* orthorhombic LaBiAl2O6 (Imm2), -1.5% uniaxial strain along [100]: DFT-r2SCAN lowest optical phonon at the zone centre (negative if imaginary) 55.64 cm⁻¹
* trigonal Mg2YLu2In (P3m1): MS-PBEl density of states within about 0.4 eV of the Fermi level 0.732 states/eV per atom, energy of mixing from Mg2Y3In and Mg2Lu3In in the P-3m1 structure -0.774 meV/atom
* tetragonal BaFeRhP2 (I-4m2), +1% uniaxial strain along [001], other dimensions held: PBEsol+DMFT largest lasting moment of a d shell in the paramagnet 0.206 μB, largest instantaneous moment of a d shell 1.755 μB, mass enhancement of the quasiparticles 1.214
* cubic YPdAg4 (F-43m), on the lattice of CaPdAg4: DFT-r2SCAN density of states within about 0.2 eV of the Fermi level 0.639 states/eV per atom, Drude plasma energy (mean over directions) 4.711 eV, resistivity times mean free path, ρλ (mean over directions) 12.80 10⁻¹⁶ Ω m²
* rhombohedral Pb4CdSTe4 (R3m): mTASK (remark: doubtful) mean electron effective mass 0.17 m_e
* orthorhombic VCu2 (Immm): DFT-r2SCAN volume 12.0 Å³/atom
* cubic Tl2SBr6 (Fm-3m): LC-ωPBE Poisson's ratio (Hill average) 0.262, longitudinal speed of sound in a polycrystal 2.176 km/s, transverse speed of sound in a polycrystal 1.236 km/s, elastic Debye temperature 131.2 K
* Tl3In2Cl2Br3 (Cm): CHGNet 0.3.0 (machine-learned potential) (remark: without LO-TO splitting) highest zone-center phonon frequency 113 cm-1
* triclinic ordered RuAl0.75In2.25 (P1), +1.2% biaxial strain in the (001) plane: DFT-r2SCAN volume 21.3 Å³/atom
* ZrNiSi4 (R-3m): DFT-HSE06 computed band gap 0.00 eV
* ScTe (P63/mmc), at 3 GPa: DFT-HSE06 density of states within about 0.2 eV of the Fermi level 0.405 states/eV per atom
* Ga6P2AsSb3 (P3m1): DFT-r2SCAN lattice constant a 4.128 Å, lattice constant c 20.21 Å, density 5.124 g/cm³, mean distance to the nearest neighbour 2.477 Å
* tetragonal Al5P2AsSb2 (I-4m2): PET-MAD-S 1.6 (machine-learned potential) volume 24.4 Å³/atom
* orthorhombic Ga3BP4 (Pmm2): DFT-r2SCAN (remark: doubtful) mean electron effective mass 0.39 m_e
* Fr2CsRbPt2H4 (Amm2): HISS computed band gap 2.14 eV
* orthorhombic Cs2AuCl (Cmcm), +2.4% biaxial strain in the (001) plane, other dimensions held: PET-OMat-S+D3(BJ) (machine-learned potential) energy relative to the unstrained cell 4.103 meV/atom, mean in-plane stress, positive in tension 0.624 GPa
* trigonal InGa5As6 (P3m1): DFT-PBEsol lowest optical phonon at the zone centre (negative if imaginary) 33.75 cm⁻¹
* Co3Cu (P4/mmm): EAM (force field) volume 11.3 Å³/atom
* trigonal Ba2LaS3 (P-3m1): DFT-PBEsol formation energy -2.16 eV/atom
* tetragonal Hf4CoSi (I422), on the lattice of Ta4CoSi: LAK density of states within about 0.2 eV of the Fermi level 0.768 states/eV per atom
* cubic ScZrRhCu (F-43m), at 6 GPa: DFT-HSE06 lowest optical phonon at the zone centre (negative if imaginary) 91.00 cm⁻¹
* orthorhombic Hf2Sn (Cmmm), +1% biaxial strain in the (100) plane: DFT-HSE06 volume 21.8 Å³/atom
* Sn3GeC4 (Amm2): DFT-r2SCAN mean distance from Sn to its 4 nearest neighbours 2.171 Å
* NbPdSi (I4mm): r2SCAN+SOC volume 14.9 Å³/atom
* hexagonal Mg6PtGa2 (P-62m): PET-OMat-S (machine-learned potential) shear modulus (Hill average) 29.05 GPa, Young's modulus (Hill average) 73.82 GPa, elastic constant C11 108.6 GPa, elastic constant C12 39.97 GPa, elastic constant C13 32.28 GPa, elastic constant C33 70.05 GPa
* trigonal Ca2MgS3 (P-3m1): vdW-DF-C09 formation energy -2.27 eV/atom
* YTi2 (R-3m): DFT-PBEsol bulk modulus 75 GPa
* wurtzite CdS (P63mc), +2% uniaxial strain along [11-20]: Stillinger-Weber (force field) volume 25.1 Å³/atom; vs measured: unstrained CdS (P63mc): volume = 25.12 Å³/atom (diffraction)
* cubic MnZrF6 (Fm-3m), +1% biaxial strain in the (001) plane: DFT-r2SCAN volume 17.7 Å³/atom
* Sr4ZnIn (P4/mmm): mBEEF density of states within about 0.2 eV of the Fermi level 0.790 states/eV per atom
* tetragonal Mg2Ge (P4/nmm): DFT-PBEsol resistivity from phonons at 300 K (in the basal plane) 25.39 μΩ cm, resistivity from phonons at 300 K (along c) 63.16 μΩ cm, electron-phonon coupling constant λ 0.558, electrons' mean free path at 300 K 6.330 nm
* cubic BaSrIrNiO6 (F-43m): DFT-r2SCAN (remark: without LO-TO splitting) highest zone-center phonon frequency 736 cm-1